{"compound": "monoclinic HfZr2STe5", "space_group": "Cm", "method": "r²SCAN+D3(BJ)", "distance from tellurium to the closest atom in its first coordination shell [Å]": 2.865, "longest Te bond length in the first coordination shell [Å]": 2.929}
{"compound": "orthorhombic GaAl2BN4", "space_group": "Imm2", "method": "mTASK", "electron effective mass m* [m₀]": 0.30}
{"compound": "ZrNi2Sn", "space_group": "Fm-3m", "measured": "volume 15.38 Å³/atom (diffraction)", "method": "PET-OMat-S (machine-learned potential)", "average volume per atom [Å^3/atom]": 15.6}
{"compound": "monoclinic Sc3CoRh2Pt6", "space_group": "C2/m", "method": "HSE06", "calculated VBM–CBM gap [eV]": 0.00}
{"compound": "stannite Cu2HgGeS4", "system": "uniaxial strain ∥ [100]: +2%, transverse dimensions constant", "method": "HSE06", "average nearest-neighbor distance [Å]": 2.315, "distance from copper to the closest atom in its first coordination shell [Å]": 2.346, "longest Cu bond length in the first coordination shell [Å]": 2.349}
{"compound": "tetragonal CuCd2GaS4", "space_group": "I-42m", "method": "PET-MAD-S 1.6+D3(BJ) (machine-learned potential)", "C44 [GPa]": 30.15, "polycrystalline Poisson's ratio ν (Hill average)": 0.360, "polycrystalline P-wave velocity [km s⁻¹]": 4.604, "shear sound speed (polycrystalline) [km s⁻¹]": 2.154, "θ_D from elastic constants [K]": 259.8}
{"compound": "monoclinic Zr2TaTe6", "space_group": "C2/m", "system": "under +1.5% shear between [100] and [010]", "method": "LDA", "DOS near E_F (about ±0.2 eV) [states/eV per atom]": 0.480}
{"compound": "CuNi3Sn3", "space_group": "Cm", "method": "PBEsol+DMFT", "maximum long-time d-shell magnetic moment in the paramagnetic phase [μB]": 0.045, "largest instantaneous d-shell magnetic moment [μB]": 0.964, "QP mass enhancement": 1.195}